| Crystal | Symmetry | Case | Method | Average volume per atom [Å³/atom] | lab value |
|---|---|---|---|---|---|
| NaZnSb | P4/nmm | +3% biaxial strain in the (001) plane | PBEsol | 24.7 | unstrained NaZnSb (P4/nmm): volume = 24.61 Å³/atom (diffraction) |